Computed values

When the Co-Ir-In compound CoIr2In3 (space group P-3m1, No. 164) is calculated with DFT-PBEsol, the second-order elastic constant C44 is 30.44 GPa, the VRH Poisson's ratio is 0.420, the longitudinal acoustic velocity (polycrystalline average) is 3.998 km/s, the aggregate shear-wave velocity V_S is 1.481 km/s and the Debye temperature from elastic wave velocities is 198.4 K. When CTe2 (space group Pbcn) (at 1.5 GPa) is calculated with r2SCAN+D3(BJ), the atomic volume is 30.2 Å3/atom. We ran SevenNet-0 (machine-learned potential) on In4P4TeZn (space group R3m, No. 160) and found that its atomic volume is 27.0 Å3/atom. We ran PET-MAD-S 1.6 (machine-learned potential) on Ba2WAlO6 (barium tungsten aluminum oxide) (space group Fm-3m, No. 225) and found that its atomic volume is 12.4 Å3/atom. When Ta4Nb3 (space group P6/mmm) is calculated with r2SCAN-L, the atomic volume is 18.6 Å3/atom. When Ni3Sn-type InTi3 (+1% uniaxial strain parallel to [1-100]) is calculated with r2SCAN-L, the density of states N(E) averaged over approximately E_F ± 0.2 eV is 0.942 states/eV per atom. When BiS2 (space group C2/m) (+1.6% uniaxial strain along [001]) is calculated with r2SCAN+D3(BJ), the conduction-band effective mass is 0.46 mₑ. We ran DFT-PBEsol on Hf2Ti2Cr3N7 (hafnium titanium chromium nitride) (space group R3m, No. 160) (at 6 GPa) and found that its magnetic moment per atom is 0.42 Bohr magnetons per atom. When the Zr-Ti-Rh compound Zr2TiRh3 (space group Immm, No. 71) (+4.5% uniaxial strain parallel to [001]) is calculated with PET-OMat-S (machine-learned potential), the E(ε) − E(0) is 14.50 meV atom⁻¹ and the σ_uniaxial (tensile > 0) is 5.946 GPa. We ran DFT-PBEsol on Ge4PSc8 (space group R-3m, No. 166) (at 5 GPa) and found that its lattice parameter a is 6.792 Å, its cell length c is 19.47 Å, its theoretical density is 4.362 g/cc, its average nearest-neighbor distance ⟨d_NN⟩ is 2.576 Å and its average P-site bond length (6 nearest neighbors) is 2.467 Å. When AlCo2Hf2Ir2Sn (space group P-4m2, No. 115) is calculated with PET-OMat-S (machine-learned potential), the shear modulus (VRH average) is 77.83 GPa, the E_VRH is 204.0 GPa, the second-order elastic constant C11 is 292.4 GPa, the second-order elastic constant C12 is 102.4 GPa, the second-order elastic constant C13 is 141.5 GPa and the second-order elastic constant C33 is 259.5 GPa. When Y4Sb3S (space group Pmm2) (+0.5% biaxial strain in the (100) plane) is calculated with MACE-MPA-0 (machine-learned potential), the E(ε) − E(0) is 0.488 meV atom⁻¹ and the mean in-plane stress σ_∥ (positive = tensile) is 0.531 GPa. When Y4C3 (yttrium carbide) (space group I-43d, No. 220) (at 4.5 GPa) is calculated with GW (G0W0@HSE06), the calculated minimum direct band gap is 0.881 eV. We ran CHGNet 0.3.0 (machine-learned potential) on D019 Fe3Ga (+1.5% (0001) biaxial strain) and found that its E(ε) − E(0) is 2.657 meV atom⁻¹ and its mean in-plane stress σ_∥ (positive = tensile) is 2.103 GPa. When Cd2GeS4 (space group I-42m, No. 121) is calculated with DFT-PBEsol, the bulk modulus B is 33 GPa. When C10H10O4S2 (space group P-1, No. 2) (at 8 GPa) is calculated with rVV10, the atomic volume is 7.9 Å3/atom. When C10H10O4S2 (P-1) at ambient pressure is measured, the volume is 10.29 Å³/atom (296 K, diffraction). When CuFe2Si (space group Fm-3m) is calculated with BEEF-vdW, the formation enthalpy is -0.07 eV/atom. We ran DFT-r2SCAN on S4Sn3Te4Ti (space group C2, No. 5) (remark: doubtful: it includes the strain energy of another functional's geometry) and found that its formation enthalpy is -0.47 eV/atom. When C6H6In2F2O4 (space group P-1, No. 2) (at 1 GPa) is calculated with rVV10, the conduction-band effective mass is 0.95 mₑ. When 6H-SZn (space group P63mc, No. 186) is calculated with DFT-PBEsol (remark: without LO-TO splitting), the highest optical phonon frequency at Γ is 339 1/cm. Experimentally, SZn (F-43m) has a highest zone-centre phonon of 277.5 cm⁻¹ (16 K, Raman scattering). We ran DFT-PBEsol on YSc4GaN6 (yttrium scandium gallium nitride) (space group P2/m, No. 10) (+4.5% uniaxial strain parallel to [100]) (remark: doubtful: the gap is so narrow that the bands may be inverted) and found that its directionally averaged hole effective mass (harmonic mean) is 0.320 mₑ. When Ag2SeSnTe3Zn (space group Cm, No. 8) is calculated with v2-sregTM, the reflectance at 589 nm is 27.70 %, the real part of the complex refractive index at 589 nm is 3.064, the optical extinction coefficient at a wavelength of 589 nm is 0.659, the real part of the complex refractive index at 193 nm is 1.453 and the optical extinction coefficient at a wavelength of 193 nm is 2.137. When FeCoSi (iron cobalt silicide) (space group Pnma, No. 62) (at 2.5 GPa) is calculated with HISS (remark: doubtful: the run may have ended in a false, metastable or unconverged electronic or spin state), the density of states N(E) averaged over approximately E_F ± 0.4 eV is 0.257 states/eV per atom, the spin polarization P close to the Fermi level is -28.30 % and the largest atomic spin magnetic moment is 2.868 μ_B. We ran SevenNet-0 (machine-learned potential) on the La-Pd-Zn compound LaPd4Zn (space group Cmmm, No. 65) and found that its shear modulus (VRH average) is 28.66 GPa, its E_VRH is 79.45 GPa, its VRH Poisson's ratio is 0.386, its longitudinal acoustic velocity (polycrystalline average) is 4.060 km/s, its aggregate shear-wave velocity V_S is 1.748 km/s and its Debye temperature from elastic wave velocities is 222.0 K.